Calculated properties

Compound & Symmetry & Method & Result & measured \\
\hline
Ag1 F6 Nb1 & R$\bar{3}$ & r2SCAN & formation energy -2.85 eV per atom & - \\
ordered KMgSb$_{0.5}$P$_{0.5}$ & P4mm & r²SCAN+rVV10 & nearest neighbours (Mg–P) 2.68 Å; nearest neighbours (Mg–Sb) 2.86 Å; nearest neighbours (K–P) 3.51 Å; nearest neighbours (K–Sb) 3.51 Å & - \\
Be2SiO4 & R-3 & r²SCAN shifted to the HSE06 gap & refractive index at 589 nm (across c) 1.63; refractive index at 589 nm (along c) 1.64 & refractive index = 1.653 (powder, at 589 nm, in the basal plane, grain immersion in white light), refractive index = 1.67 (phenacite, single crystal, at 589 nm, along c) \\
Bi2 Cu2 O4 Sc1 Se2 & I4/mmm & r²SCAN+rVV10 & mean Bader charge (Bi) 1.81 e; mean Bader charge (Cu) 0.41 e; mean Bader charge (Sc) 2.17 e; mean Bader charge (O) -1.29 e; mean Bader charge (Se) -0.74 e & - \\